Simulation summary

Formula  Symmetry  Case  Method  Remark  Result  expt.
L10 FePd  -  -  PBE  -  average DOS within approximately ±0.2 eV of the Fermi level 0.621 states/eV per atom; average v_F 4.823 10⁵ m/s; spin polarisation near the Fermi level -57.23 %; maximum spin magnetic moment on a single atom 2.872 Bohr magnetons  ordered moment 3.01 μB (for Fe, extrapolated from room temperature to 0 K, by neutron diffraction)
Ti2N2O  Cmc21  uniaxial strain ε = -2% along [001]  PBE  -  m_e* 0.95 mₑ  -
TaWS2Te2  Cm  uniaxial strain ε = +3% along [010]  r2SCAN+D3(BJ)  -  average DOS within approximately ±0.2 eV of the Fermi level 0.527 states/eV per atom; E_strained − E_unstrained 9.213 meV atom⁻¹; longitudinal stress in uniaxial tension (+) or compression (−) 4.465 GPa  -
PdSn4  Ccce  uniaxial strain ε = -1% along [001]  SevenNet-l3i5 (machine-learned potential)  -  atomic volume 25 Å3/atom  unstrained PdSn4 (Ccce): volume 23.55 Å³/atom (diffraction)
Ge5C7  P3m1  1 GPa  GFN1-xTB (tight binding)  -  average DOS within approximately ±0.4 eV of the Fermi level 0.180 states/eV per atom  -
ordered Al1.5Ga1.5N2As  Amm2  20 GPa  PBEsol  -  atomic volume 13 Å3/atom  -
ordered PbHf0.5Ti0.5O3  P4/mmm  -  SevenNet-l3i5 (machine-learned potential)  -  lowest q = 0 optical phonon frequency ν_opt (minus sign if imaginary) -232.9 cm-1  -
MgHg2ZnSe4  Pmm2  -  HSE06  -  calculated energy band gap 1.0 eV  -
Pd2NiSi6  I4/mmm  -  r2SCAN  -  enthalpy of formation -0.2 eV per atom  -
AlB2N3  P63/mmc  6 GPa  PBE0@PBE  -  calculated direct band gap 3.929 eV  -
CdMn3Te4  P-3m1  -  PBE  not the ground state  lattice parameter a 4.231 Å; cell parameter along the c axis 12.64 Å; ρ 6.673 g/cc; mean distance to the closest neighbouring atom 2.883 Å  -
ordered Cs0.5Rb0.5MnF4  P4/nmm  -  PBE+U  -  enthalpy of formation -3.0 eV per atom  -